Simulation summary

When B2 rhodium aluminide (space group Pm-3m, no. 221) is calculated with B3LYP, the E_f is -1.35 eV/atom. Experimentally, it has a formation enthalpy of -212.7 kJ/mol, or -1.102 eV/atom (powder, direct synthesis calorimetry). When FePS3 (space group C2/m) is calculated with rVV10, the E_f is -0.26 eV/atom. We ran rev-vdW-DF2 on L10 titanium aluminide and found that its E_f is -0.41 eV/atom. When it is measured, the formation enthalpy is -72.7 kJ/mol. We ran DFT-PBEsol on BaY2ZnO5 (space group Pnma, no. 62) and found that its E_f is -2.97 eV/atom. We ran BLYP on dolomite (calcium magnesium carbonate) and found that its E_f is -2.22 eV/atom. Experiment gives it a formation enthalpy of -2325.2 kJ/mol, or -2.41 eV/atom (dolomite, 298 K). We ran RPA on CaMg2 (space group P63/mmc) (on the r2SCAN structure) and found that its E_f is -0.11 eV/atom. Measurements on CaMg2 (P63/mmc) find a formation enthalpy of -40.2 kJ/mol (Laves phase, 298 K, Sn solution calorimetry). We ran BEEF-vdW on cesium tetrachloromercurate (space group Pnma, no. 62) and found that its E_f is -1.57 eV/atom. When luberoite (Pt5Se4) is calculated with r²SCAN-L, the E_f is -0.33 eV/atom. In experiments on it, the formation enthalpy is -242.7 kJ/mol (monoclinic, 298 K). When LiAlO2 (space group P41212) is calculated with PBE0, the E_f is -2.85 eV/atom. When it is measured, the formation enthalpy is -3.0799 eV/atom (γ, 298.15 K, solution calorimetry). We ran MACE-MPA-0 (a learned potential that was trained on PBE), at its own relaxed structure and not DFT's on Hf3Ge2 (space group P4/mbm, no. 127) and found that its E_f is -0.71 eV/atom. When NiCr2O4 (space group Fd-3m) is calculated with DFT-HSE06, the E_f is -2.10 eV/atom. As measured, it has a formation enthalpy of -1375.7 kJ/mol, or -2.0369 eV/atom (cubic, 298 K). We ran r²SCAN-L on PbCl2-type ThS2 (space group Pnma) and found that its E_f is -2.27 eV/atom. Experimentally, it has a formation enthalpy of -626.3 kJ/mol, or -2.164 eV/atom (298 K). We ran optB88-vdW on holmium orthovanadate (space group I41/amd, no. 141) and found that its E_f is -3.31 eV/atom. When kotoite-type nickel orthoborate is calculated with RPBE, the E_f is -1.30 eV/atom. We ran DFT-r2SCAN on orthoferrite SmFeO3 (space group Pnma, no. 62) and found that its E_f is -2.79 eV/atom. As measured, it has a formation enthalpy of -1367 kJ/mol (compiled experimental thermochemistry). When c-zirconia is calculated with DFT-r2SCAN, the E_f is -3.69 eV/atom. When ZrO2 (monoclinic, P21/c) is measured, the formation enthalpy is -1100.6 kJ/mol (298 K). We ran DFT-r2SCAN on AlB2-type zirconium diboride (space group P6/mmm, no. 191) and found that its E_f is -1.07 eV/atom. As measured, ZrB2 (P6/mmm) has a formation enthalpy of -322.59 kJ/mol (298 K). When KH (space group Fm-3m) is calculated with DFT-PBE, the E_f is -0.20 eV/atom. Measurements on KH (Fm-3m) find a formation enthalpy of -57.9 kJ/mol (NaCl type, 298 K). When orpiment (arsenic trisulfide) is calculated with r²SCANh, the E_f is -0.17 eV/atom. Measurements on it find a formation enthalpy of -85.8 kJ/mol, or -0.178 eV/atom (α, orpiment, 298.15 K). We ran SCAN on Sc5Ga3 (space group P63/mcm, no. 193) and found that its E_f is -0.59 eV/atom. Experimentally, it has a formation enthalpy of -475.2 kJ/mol, or -0.6156 eV/atom (powder, 298 K, direct synthesis calorimetry). We ran AM05 on CsTmCdTe3 (space group Cmcm, no. 63) and found that its E_f is -1.04 eV/atom. When CsGdHgSe3 (space group Cmcm, no. 63) is calculated with DFT-PBE, the E_f is -1.26 eV/atom. We ran OFR2 on Rh2FeSn (space group I4/mmm, no. 139) and found that its E_f is -0.29 eV/atom. When Cs2ZnGe3Se8 (space group P212121) is calculated with HSEsol, the E_f is -0.75 eV/atom.